First-principles data

We ran r2SCAN on Cd1 Fe2 O6 Sr1 (space group R32, No. 155) and found that its volume per atom is 10.9 Å³ per atom. When Rh1 Ta1 Zn1 (space group P4/nmm, No. 129) is calculated with r2SCAN, the volume per atom is 15.1 Å³ per atom. When Ca2 S4 Zr1 (space group Cmmm, No. 65) is calculated with r2SCAN+rVV10, the volume per atom is 24.7 Å³ per atom. We ran r2SCAN on In1 N6 W2 Y1 (space group P2₁/c, No. 14) and found that its volume per atom is 14.7 Å³ per atom. When Ba1 Ga2 O4 (space group Imm2, No. 44) is calculated with r2SCAN, the volume per atom is 16.0 Å³ per atom. Experimentally, Cu1 Li2 O2 (Immm) has a volume of 9.62 Å³/atom (diffraction). When Cu1 Li2 O2 (space group C2/m, No. 12) is calculated with r2SCAN+U, the volume per atom is 9.1 Å³ per atom. We ran r2SCAN+rVV10 on As3 Fe2 Ta1 (space group P6₃/mcm, No. 193) and found that its volume per atom is 16.3 Å³ per atom. We ran r2SCAN+rVV10 on O7 Ru1 V2 (space group Pnna, No. 52) and found that its volume per atom is 10.2 Å³ per atom. When Cd1 Cs2 I6 Sr1 (space group P2₁/c, No. 14) is calculated with r2SCAN+rVV10, the volume per atom is 43.0 Å³ per atom. We ran r2SCAN+rVV10 on InBS3 (space group C2/c) and found that its volume per atom is 19.6 Å³ per atom. When Se5 Sn1 Zr2 (space group Cm, No. 8) is calculated with r2SCAN+rVV10, the volume per atom is 27.3 Å³ per atom. When Cu16 Fe6 O17 (space group C2, No. 5) is calculated with HSE06, the volume per atom is 14.6 Å³ per atom.